Calculated properties

Formula	Symmetry	System	Functional	Remark	Result	measured
ScNbCo4	F-43m	neutral Nb-on-Sc antisite, 24-atom cell, from the pure elements	GGA-PBEsol	-	formation enthalpy 0.5 eV	-
La₂AsTe(110) surface	P4/mmm	t_film = 15.6 Å	AM05	-	work function Φ 2.7 eV	-
HfTa₂NbC₄	R3m	-	r²SCAN	-	length of lattice vector a 3.186 Å; c 31.26 Å; density 12.35 g/cm^3; average nearest-neighbor distance ⟨dNN⟩ 2.243 Å; minimum distance between any two atoms 2.226 Å	-
Li₈Pb₃(110) surface	C2/m	t_film = 8.1 Å	GGA-PBEsol	-	surface energy σ 0.9 J/m2	-
InGaPAs	Pmm2	(100) surface, 10.1 Å film	optPBE-vdW	-	CBM depth below vacuum 4.2 eV	-
CsK2Sb	Fm-3m	(110) surface, 9.1 Å film	LAK	-	ionisation energy 2.8 eV	CsK2Sb (Fm-3m): ionisation energy = 1.93 eV (film, photoemission spectral response)
Mg₂Rh₃Si(010) surface	Cmmm	t_film = 12.7 Å	HLE17	-	work function Φ 4.9 eV	-
YInAlN3	P21	-	r2SCAN+D3(BJ)	-	calculated largest spacing between adjacent energy levels near the Fermi level 2.471 eV; calculated HOMO-LUMO energy gap ΔEHL 2.471 eV	-
AuAsTe	P-1	(001) surface, 12.1 Å film	rev-vdW-DF2	-	density of states N(E) averaged over approximately EF ± 0.2 eV 0.399 states/eV per atom	-
In₂Ga₆AsSb₇	Cm	neutral Ga-site vacancy (site 5 of 6), 48-atom cell, μi = μi(pure element)	HSE06	doubtful: it includes the strain energy of another functional's geometry	formation enthalpy 3.2 eV	-
Ni₃V₂O₈	Cmce	substitutional Mo on the vanadium site, on 1 of 4 sublattice sites	MS1	-	M_tot per cell 11 μ_B; maximum site-projected spin moment 1.647 μ_B	-
TiAu	-	slab model of the (100) surface, thickness ≈ 14 Å, Cu substituted for the outermost Au	HSE12s	doubtful	work function Φ 3.8 eV	-